Simulation summary

1. tetragonal Li2TaNbO6 (lithium tantalum niobium oxide) in #83, at a pressure of 4 GPa: HSE06@PBE calculated E_g^dir 4.202 eV
2. beta-lithium orthophosphate: HSE calculated E_g^dir 8.056 eV [observed: Li3PO4 (γ, Pnma): band gap 8.0 eV (single crystal)]
3. 2H-tungsten(IV) selenide in #194: r²SCAN+rVV10 calculated E_g^dir 1.598 eV [observed: smallest direct gap 1.78 eV (2H, single crystal, 117 K, A exciton series limit, n = 2 to 5, thickness above 200 nm, exciton absorption series)]
4. monoclinic SnSi3O8 in #12, sheared by +3% between the [100] and [010] axes: HSE06@PBE calculated E_g^dir 5.003 eV
5. trigonal YBiGaN3 (yttrium bismuth gallium nitride) in #156: GGA-PBEsol calculated E_g^dir 0.432 eV
6. marcasite-type osmium diantimonide, uniaxial [100] strain of +2%: HSE06@PBE calculated E_g^dir 1.166 eV
7. trigonal ScGaN2 (scandium gallium nitride) in #156: GW (G0W0 from PBE) calculated E_g^dir 2.853 eV
8. tetragonal TiSnS4 (titanium tin sulfide) in #82: GGA-PBEsol calculated E_g^dir 1.218 eV
9. trigonal W2Se3Te in #164, sheared by +1.8% between the [1-100] and [11-20] axes: rVV10 calculated E_g^dir 1.240 eV
10. sphalerite (zinc monosulfide): PBE0 calculated E_g^dir 4.145 eV [observed: band gap 3.6 eV (sphalerite)]
11. perovskite cadmium metastannate: GGA-PBE calculated E_g^dir 0.656 eV [observed: optical gap 3.0 eV (at an unstated temperature)]
12. hexagonal caesium fluoride in #194: r²SCAN calculated E_g^dir 5.231 eV
13. monoclinic PtP2SnSe6 in #5, uniaxial [001] strain of +1%: HSE06@PBE calculated E_g^dir 1.336 eV
14. trigonal CdZnO2 (cadmium zinc oxide) in #156: DFT-LDA (remark: doubtful: the gap is so narrow that the bands may be crossed or inverted) calculated E_g^dir 0.024 eV
15. MgZnO2 in Pmn21, -1.5% uniaxial strain along [001]: optB88-vdW calculated E_g^dir 1.925 eV [observed: MgZnO2 (alloy, P63mc): band gap 4.5 eV (film)]
16. Cu2O in Pn-3m: HSE calculated E_g^dir 2.131 eV [observed: band gap 2.0 eV (bulk)]